## IrCo5Ni (Cmmm), +1% biaxial strain in the (100) plane
r2SCAN meta-GGA results
remark: doubtful
volume per atom: 11 Å3/atom

## monoclinic Y6AsBi3Sb2 (C2, monoclinic), uniaxial strain ∥ [100]: +3%
DFT (PBEsol) results
volume per atom: 29 Å3/atom

## rhombohedral Hf3VC3N (R3m, rhombohedral)
r2SCAN meta-GGA results
volume per atom: 11 Å3/atom

## Ag2SiO3 (P212121), -1.6% uniaxial strain along [010]
r2SCAN meta-GGA results
volume per atom: 13 Å3/atom
experiment: unstrained Ag2SiO3 (P212121): volume = 13.35 Å³/atom (diffraction)

## tetragonal TaNi2Al5 (I4/mmm, tetragonal), at 6 GPa
DFT (PBEsol) results
volume per atom: 13 Å3/atom

## Cu5Al4 (I4/mmm), -2% uniaxial strain along [100]
DFT (PBEsol) results
volume per atom: 13 Å3/atom

## TiMoCo6 (P-6m2), -3% biaxial strain in the (0001) plane
DFT (PBEsol) results
volume per atom: 11 Å3/atom

## triclinic C4H20Cl6Ir2O6 (P-1, triclinic), uniaxial strain ∥ [100]: -1.5%
rVV10 results
volume per atom: 11 Å3/atom